Crystal, Symmetry, Case, Method, Remark, ΔHf [eV per atom], measured
BeZn3Te4, P3m1, -, SevenNet-0 (machine-learned potential), -, -0.44, -
HfZrS4, P2/m, -, DFT-PBE, doubtful: it includes the strain energy of another functional's geometry, -1.57, -
RhNiAl2, P4/mmm, -, DFT-r2SCAN, -, -0.91, -
fluorite-type SnO2, -, -, rSCAN, doubtful: it includes the strain energy of another functional's geometry, -1.64, "SnO2 (rutile, P42/mnm): formation enthalpy -138.8 kcal/mol"
defect chalcopyrite HgGa2S4, -, -, DFT-r2SCAN, -, -0.68, -
Sn2ZnSe3, P-3m1, -, DFT-PBE, -, -0.39, -
KNiZr2F11, P-1, -, PBE+U, -, -3.64, -
Sc3AlGaN5, Cm, -, DFT-PBEsol, -, -1.50, -
GePb4C5, R3m, -, rev-vdW-DF2, -, 1.26, -
BaLu2Ta, P-6m2, -, DFT-PBE, doubtful: it includes the strain energy of another functional's geometry, 0.48, -
EuAuIn4, Cmcm, -, PBE+U, -, -0.39, -
TeMoO6, P4/mmm, -, DFT-PBEsol, -, -1.37, -
Li2AgAl, Fm-3m, -, DFT-r2SCAN, -, -0.11, -
MnPdP2O7, C2/c, -, PBE+U, -, -2.26, -
Ni2InSb, Fm-3m, -, DFT-PBEsol, -, 0.01, -
HfZrSi2, P21/c, -, DFT-PBEsol, -, -0.96, -
VHfS4, C2/m, -, rVV10, -, -1.27, -
Cd3SO6, P21/m, -, DFT-PBEsol, doubtful: it includes the strain energy of another functional's geometry, -1.20, -
YSc4Al2N7, I4mm, -, MS2, doubtful: it includes the strain energy of another functional's geometry, -1.65, -
cubic BaSnO3, Pm-3m, started as Pmmm, DFT-PBE, -, -2.17, -
Pb2SnTiO6, R3m, -, PBE+rVV10L, doubtful: it includes the strain energy of another functional's geometry, -1.96, -
InGa2Sb3, Cm, "Cm ordering, 44% unlike pairs", DFT-PBEsol, -, -0.09, -
NbMoS4, P-6m2, -, DFT-PBE, doubtful: it includes the strain energy of another functional's geometry, -1.00, -
AlB2-type CaGa2, -, -, revPBE, -, -0.50, "CaGa2 (P63/mmc): formation enthalpy -116 kJ/mol (give or take 0.05, at 298 K, by liquid-gallium solution calorimetry)"